Simulation summary

- K₃Au₃As₂ (R-3m, rhombohedral): r2SCAN+rVV10 shifted to the HSE06 gap refractive index at 589 nm (across c) 4.34, refractive index at 589 nm (along c) 3.36
- SrSiP₂ (C2/c, monoclinic): r2SCAN shifted to the HSE06 gap refractive index at 589 nm (nearly perpendicular to the ab plane) 3.09, refractive index at 589 nm (at 7° from a) 3.13, refractive index at 589 nm (along b) 3.13
- C₉H₁₂N₂O₅ (P2₁, monoclinic): r2SCAN+rVV10 shifted to the HSE06 gap refractive index at 589 nm (along c) 1.57, refractive index at 589 nm (along b) 1.74, refractive index at 589 nm (perpendicular to the bc plane) 1.77
- SrRuO₄ (I4₁/amd, tetragonal): r2SCAN shifted to the HSE06 gap refractive index at 589 nm (across c) 2.09, refractive index at 589 nm (along c) 2.24
- K₂PaUS₆ (P4/mmm, tetragonal): r2SCAN+rVV10 shifted to the HSE06 gap refractive index at 589 nm (across c) 3.25, refractive index at 589 nm (along c) 3.17
- Cs₂ReBr₂Cl₄ (I4/mmm, tetragonal): r2SCAN+rVV10 shifted to the HSE06 gap refractive index at 589 nm (across c) 1.91, refractive index at 589 nm (along c) 2.00
- GeTeSe (P1, triclinic): r2SCAN+rVV10 shifted to the HSE06 gap refractive index at 589 nm (at 16° from a) 2.90, refractive index at 589 nm (at 28° from c) 3.89, refractive index at 589 nm (at 22° from b) 4.22
- K2NaTlAs2 (Ibam): r2SCAN+rVV10 shifted to the HSE06 gap refractive index at 589 nm (along a) 2.98, refractive index at 589 nm (along b) 3.33, refractive index at 589 nm (along c) 4.14
- SrMn(BO₃)₂ (R-3, rhombohedral): r2SCAN+U shifted to the HSE06 gap refractive index at 589 nm (across c) 2.16, refractive index at 589 nm (along c) 1.92
- K₄HgBi₂ (R-3m, rhombohedral): r2SCAN shifted to the HSE06 gap + spin-orbit coupling refractive index at 589 nm (across c) 2.45, refractive index at 589 nm (along c) 4.17
- Ag₂Hg₂Te₃O₁₂ (P2₁/c, monoclinic): r2SCAN shifted to the HSE06 gap refractive index at 589 nm (nearly perpendicular to the ab plane) 2.17, refractive index at 589 nm (along b) 2.18, refractive index at 589 nm (at 5° from a) 2.29
- C₈H₁₆CuIN₂ (C222₁, orthorhombic): r2SCAN+rVV10 shifted to the HSE06 gap refractive index at 589 nm (along a) 1.75, refractive index at 589 nm (along b) 1.68, refractive index at 589 nm (along c) 1.67
- MnGaAlSe₄ (I-4, tetragonal): r2SCAN+rVV10 shifted to the HSE06 gap refractive index at 589 nm (across c) 2.56, refractive index at 589 nm (along c) 2.55
- CsKThBr6 (P-31c): r2SCAN+rVV10 shifted to the HSE06 gap refractive index at 589 nm (across c) 1.69, refractive index at 589 nm (along c) 1.68
- LiAcO₂ (Cmcm, orthorhombic): r2SCAN shifted to the HSE06 gap refractive index at 589 nm (along a) 2.04, refractive index at 589 nm (along b) 2.01, refractive index at 589 nm (along c) 1.98
- NaPtRhO4 (Imma): r2SCAN shifted to the HSE06 gap refractive index at 589 nm (along a) 2.49, refractive index at 589 nm (along b) 2.52, refractive index at 589 nm (along c) 2.53
- CaDyCuSe₃ (Cmcm, orthorhombic): r2SCAN shifted to the HSE06 gap refractive index at 589 nm (along a) 2.89, refractive index at 589 nm (along b) 2.82, refractive index at 589 nm (along c) 2.86
- Ca₂SbBr (C2/c, monoclinic): r2SCAN+rVV10 shifted to the HSE06 gap refractive index at 589 nm (at 15° from a) 2.88, refractive index at 589 nm (along b) 3.01, refractive index at 589 nm (at 49° from c) 3.35
- Cu3Ga3Te4Se2 (C2): r2SCAN+rVV10 shifted to the HSE06 gap refractive index at 589 nm (at 46° from a) 3.69, refractive index at 589 nm (along b) 3.71, refractive index at 589 nm (at 37° from c) 3.77
- C26H28CoF2N4O10 (P-1): r2SCAN+rVV10 shifted to the HSE06 gap refractive index at 589 nm (at 15° from b) 1.48, refractive index at 589 nm (at 27° from a) 1.78, refractive index at 589 nm (at 37° from c) 1.78
- Be2ZnH6 (Ibam): r2SCAN shifted to the HSE06 gap refractive index at 589 nm (along a) 1.81, refractive index at 589 nm (along b) 1.84, refractive index at 589 nm (along c) 1.84
- Ba₄RuRe₂O₁₂ (R-3m, rhombohedral): r2SCAN shifted to the HSE06 gap refractive index at 589 nm (across c) 2.01, refractive index at 589 nm (along c) 3.28
- KCe(SO₄)₂·H₂O (P2₁/c, monoclinic): r2SCAN+U shifted to the HSE06 gap refractive index at 589 nm (along b) 1.55, refractive index at 589 nm (at 47° from c) 1.57, refractive index at 589 nm (at 19° from a) 1.58 [measured: refractive index 1.61 (single crystal, at 488 nm, greatest principal value, 298 K)]
- GeO₂ (Ama2, orthorhombic): r2SCAN shifted to the HSE06 gap refractive index at 589 nm (along a) 1.61, refractive index at 589 nm (along b) 1.60, refractive index at 589 nm (along c) 1.61 [measured: GeO2 (P3221): refractive index 1.695 (single crystal, at 589 nm, in the basal plane, polarizing microscope); GeO2 (α-quartz type, P3121): refractive index 1.735 (along c)]
- K₃Ra₂UO₆ (C2/m, monoclinic): r2SCAN+U shifted to the HSE06 gap refractive index at 589 nm (nearly perpendicular to the ab plane) 1.83, refractive index at 589 nm (at 4° from a) 1.89, refractive index at 589 nm (along b) 1.89
- NbP₂S₆ (P1, triclinic): r2SCAN+rVV10 shifted to the HSE06 gap refractive index at 589 nm (at 43° from c) 2.61, refractive index at 589 nm (at 33° from b) 2.96, refractive index at 589 nm (at 17° from a) 3.03
- AgCrS₂ (R-3m, rhombohedral): r2SCAN shifted to the HSE06 gap refractive index at 589 nm (across c) 3.14, refractive index at 589 nm (along c) 3.18
- TlNpH2Br8 (P-1): r2SCAN+rVV10 shifted to the HSE06 gap refractive index at 589 nm (at 34° from b) 2.25, refractive index at 589 nm (at 47° from a) 2.35, refractive index at 589 nm (at 57° from a) 2.47
- C20H12F6O4 (P-1): r2SCAN+rVV10 shifted to the HSE06 gap refractive index at 589 nm (at 29° from a) 1.49, refractive index at 589 nm (at 19° from c) 1.81, refractive index at 589 nm (at 51° from b) 2.13
- TlHfSe₂F (P2₁/m, monoclinic): r2SCAN+rVV10 shifted to the HSE06 gap refractive index at 589 nm (perpendicular to the bc plane) 2.54, refractive index at 589 nm (along c) 3.05, refractive index at 589 nm (along b) 3.54
- ordered CsSe₀.₅S₀.₅ (P2₁/c, monoclinic): r2SCAN+rVV10 shifted to the HSE06 gap refractive index at 589 nm (at 37° from c) 1.92, refractive index at 589 nm (along b) 2.05, refractive index at 589 nm (at 31° from a) 2.32
- AgAlGeSe₄ (I-4, tetragonal): r2SCAN+rVV10 shifted to the HSE06 gap refractive index at 589 nm (across c) 2.93, refractive index at 589 nm (along c) 2.89